First-principles data

orthorhombic MoN2Ta in Pmma; PBEsol; E_form: -0.9 eV/atom
trigonal BaO6SeSn in P312; PBEsol (remark: without LO-TO splitting); top zone-centre optical mode: 654 cm-1
MgAgSe2O6 in C2/m, +2.4% uniaxial strain along [100]; PBEsol; lowest ω_opt(Γ) (< 0 if imaginary): 98.57 cm-1
orthorhombic AcNaPb2S2Se2 in Imm2; HSE06; calculated band gap: 1.4 eV
trigonal AlAsIn2P2 in P3m1, +1% equibiaxial strain in (0001); HSE06; calculated minimum direct band gap: 1.714 eV
Sc2ZrNbGe2 in P-4m2; MVS; calculated band gap: 0.0 eV
Na2AlGaS4 in I-4; PBEsol; C44: 21.84 GPa; modulus of rigidity (Hill average): 11.42 GPa; Hill-averaged Young's modulus: 30.98 GPa; Poisson's ratio νH in the Hill approximation: 0.356; longitudinal sound speed in the polycrystalline material: 4.507 km/s; isotropic aggregate VS: 2.131 km/s
rhombohedral I6K2LaTl in R3; HISS; calculated band gap: 4.2 eV
rhombohedral CrF6Zn in R-3, uniaxial [0001] strain of -1.2%; HSE06; volume per atom: 13 Å³/atom
tetragonal ordered ZnS0.5Te0.5 in I-42d; r²SCAN; calculated minimum direct band gap: 2.002 eV
tetragonal HfInZn in P4/nmm; PBEsol; lowest ω_opt(Γ) (< 0 if imaginary): 32.94 cm-1
orthorhombic Ba2O5Tl2 in Ima2, +2.4% equibiaxial strain in (001); HSE06; calculated band gap: 0.0 eV
Ba2SrMg2Bi4 in C2/m; PET-OMAD-S (machine-learned potential); E_form: -0.8 eV/atom
tetragonal Mg2Se4Si in I-42m; HSE06 (remark: doubtful); directionally averaged hole effective mass (harmonic mean): 0.920 m₀
tetrataenite (FeNi), uniaxial [100] strain of -3%; TPSS; magnetization M: 1.6 μ_B/atom; vs experiment: unstrained Fe0.5Ni0.5 (alloy, Fm-3m): saturation moment per atom 1.69 μB (experimental value quoted from Swartzendruber et al.)
theta-alumina, pressurized to 3 GPa; HSE06; calculated band gap: 6.7 eV; vs experiment: Al2O3 (θ, C2/m) at ambient pressure: band gap 7.4 eV
B2 MnRh; HSEsol (remark: without LO-TO splitting); top zone-centre optical mode: 237 cm-1
tetragonal Mg2O3Zn in P42/mmc; PBEsol; E_form: -2.2 eV/atom
W2Mo2Si7Ge in I4mm, at 1.5 GPa; HISS+SOC; volume per atom: 13 Å³/atom
rhombohedral CdPb3S2Se2 in R3m; LDA; volume per atom: 24 Å³/atom
monoclinic Cd3In3P3SSe2 in Cm; r²SCAN; calculated minimum direct band gap: 1.026 eV
rhombohedral ordered In0.2Ga0.4Al0.4As in R3m; PBEsol; calculated minimum direct band gap: 0.367 eV
In2Al4P5As in P3m1; LDA; average electron effective mass: 0.33 m₀
NiPtCuAl in Pmmm; PBEsol; density of states within about 0.2 eV of the Fermi energy: 0.272 states/eV per atom; modulus of rigidity (Hill average): 93.00 GPa; Hill-averaged Young's modulus: 242.3 GPa; Poisson's ratio νH in the Hill approximation: 0.303; longitudinal sound speed in the polycrystalline material: 5.353 km/s; isotropic aggregate VS: 2.846 km/s